PET-OMat-S (machine-learned potential) predicts that In3PAsSb [P3m1] (remark: without LO-TO splitting) has an ω_max(Γ) of 278 cm⁻¹.

SevenNet-l3i5 (machine-learned potential) predicts that a free-standing 2D crystal of ScBCO (remark: without LO-TO splitting) has an ω_max(Γ) of 837 cm⁻¹.

DFT-PBE gives SiAl2 [P-3m1] (on the lattice of GaAl2) (remark: without LO-TO splitting) an ω_max(Γ) of 207 cm⁻¹.

DFT-PBEsol predicts that altaite (lead(II) telluride) (remark: without LO-TO splitting) has an ω_max(Γ) of 43 cm⁻¹. Measurements on it find a highest zone-centre phonon of 31.69 cm⁻¹ (300 K, zone-centre TO phonon).

RPBE predicts that SiGe [I-4m2] (remark: without LO-TO splitting) has an ω_max(Γ) of 455 cm⁻¹. Experimentally, Si0.5Ge0.5 (diamond-type random alloy, Fd-3m) has a highest zone-centre phonon of 490 cm⁻¹ (film, 300 K, Raman scattering).

PET-OMat-S (machine-learned potential) gives diindium pentatelluride [I4/m] (remark: without LO-TO splitting) an ω_max(Γ) of 179 cm⁻¹.

DFT-r2SCAN predicts that MgCdZnO3 [P3m1] ((0001) biaxial strain, ε = +0.5%) (remark: without LO-TO splitting) has an ω_max(Γ) of 628 cm⁻¹.

PET-OMat-S (machine-learned potential) gives YAlO3 [R-3c] (-2.4% uniaxial strain along [0001]) (remark: without LO-TO splitting) an ω_max(Γ) of 755 cm⁻¹.